Computed values

Within GW (G0W0@PBEsol), La2WO6 (space group R-3) is found to have a computed band gap of 4.7 eV.
Within DFT (r2SCAN), orthorhombic Sr<sub>2</sub>OF<sub>2</sub> (space group Cmmm) is found to have a volume of 17 Å³/atom.
Within SevenNet-0 (machine-learned potential), rhombohedral ScGaAl<sub>2</sub>O<sub>6</sub> (space group R3) is found to have a shear modulus (Hill average) of 97.32 GPa, a Young's modulus (Hill average) of 251.7 GPa, an elastic constant C11 of 363.9 GPa, an elastic constant C12 of 162.7 GPa, an elastic constant C13 of 117.7 GPa and an elastic constant C33 of 314.0 GPa.
Within DFT-PBEsol, tetragonal IrPdGe (space group P4/nmm) is found to have a density of states within about 0.2 eV of the Fermi level of 0.672 states/eV per atom.
monoclinic Mg<sub>4</sub>GeSnO<sub>8</sub> (space group P2/m) was studied in MACE-MPA-0+D3(BJ) (machine-learned potential), where its formation energy equals -2.5 eV/atom.
A sheet of PbO (-1.2% uniaxial strain in its plane, at right angles to a shortest lattice vector) was studied in DFT-PBE, where its ionization potential equals 4.7 eV.
tetragonal PbCuO<sub>2</sub> (space group P4/mmm) was studied in DFT-PBEsol, where its density equals 9.338 g/cm³, its mean distance to the nearest neighbour equals 2.125 Å, its lattice constant a equals 3.913 Å, its lattice constant c equals 3.517 Å and its mean distance from the Pb site to its 8 nearest neighbours equals 2.630 Å.
An atomically thin sheet of B<sub>2</sub>PN was studied in GFN1-xTB (tight binding), where its lowest optical phonon at the zone centre (negative if imaginary) equals -162.2 cm⁻¹.
Within hybrid DFT (HSE06), tetragonal K<sub>2</sub>MnCoF<sub>6</sub> (space group P4/mmm) (remark: not the ground state) is found to have a magnetic moment of 0.8 μB/atom.
In the lab, SiO2 (P6222) shows a volume of 13.23 Å³/atom (diffraction). β-quartz silicon dioxide was studied in DFT-PBEsol, where its volume equals 14 Å³/atom.
Within DFT-PBE, CaHoPd2 (space group Fm-3m) (+3% biaxial strain in the (001) plane, other dimensions held) (remark: not the ground state) is found to have a magnetic moment of 0.9 μB/atom.
Within MACE-MPA-0 (machine-learned potential), orthorhombic Sn<sub>2</sub>ZrTiO<sub>6</sub> (space group Pmm2) (+1% uniaxial strain along [001]) is found to have a volume of 15 Å³/atom.
Within DFT-PBEsol, tetragonal TaCo<sub>2</sub>Ag (space group P4/mmm) is found to have a mean Fermi velocity of 4.213 10⁵ m/s.
orthorhombic Sc<sub>2</sub>In<sub>3</sub>AlN<sub>6</sub> (space group Amm2) (+1.5% uniaxial strain along [010]) was studied in DFT-PBEsol (remark: doubtful), where its hole mass (harmonic mean over directions) equals 0.830 m_e.
Within DFT-PBEsol, RuPt2Ni (space group P4/mmm) (-2.4% uniaxial strain along [110]) is found to have a mean transverse strain of 0.670 %.
monoclinic HfZr<sub>2</sub>TiN<sub>4</sub> (space group C2/m) was studied in PET-MAD-S 1.6 (machine-learned potential), where its bulk modulus equals 216 GPa.
rhombohedral InAlO<sub>3</sub> (space group R3m) was studied in vdW-DF2, where its bulk modulus equals 157 GPa.
Within DFT-PBEsol, tetragonal Ti<sub>4</sub>Co<sub>5</sub>Pt (space group P4/mmm) (+1% biaxial strain in the (001) plane) is found to have a computed band gap of 0.0 eV.
Measurements on Mg0.5Zn0.5O (alloy, P63mc) find a band gap of 4.5 eV (film). Within PBEsol+U, trigonal ordered Mg<sub>0.5</sub>Zn<sub>0.5</sub>O (space group P3m1) is found to have a computed smallest direct gap of 2.281 eV.
Within DFT-PBEsol, cubic manganese ditelluride (space group Pa-3) is found to have a volume of 23 Å³/atom.
Within CHGNet 0.3.0 (machine-learned potential), triclinic Al<sub>5</sub>GaAs<sub>4</sub>Sb<sub>2</sub> (space group P1) (-2% biaxial strain in the (100) plane) is found to have an energy relative to the unstrained cell of 2.331 meV/atom and a mean in-plane stress, positive in tension of -0.701 GPa.
hexagonal K<sub>6</sub>Na<sub>3</sub>MnBi<sub>4</sub> (space group P6<sub>3</sub>/mmc) was studied in DFT-PBE, where its formation energy equals -0.3 eV/atom.
Within LDA (VWN), hexagonal gadolinium(III) oxide (+1% biaxial strain in the (0001) plane) is found to have a largest spin moment on one atom of 6.875 μB.
trigonal In<sub>2</sub>CS (space group P3m1) (+2% biaxial strain in the (0001) plane) was studied in MACE-MPA-0 (machine-learned potential), where its energy relative to the unstrained cell equals 5.790 meV/atom and its mean in-plane stress, positive in tension equals 2.096 GPa.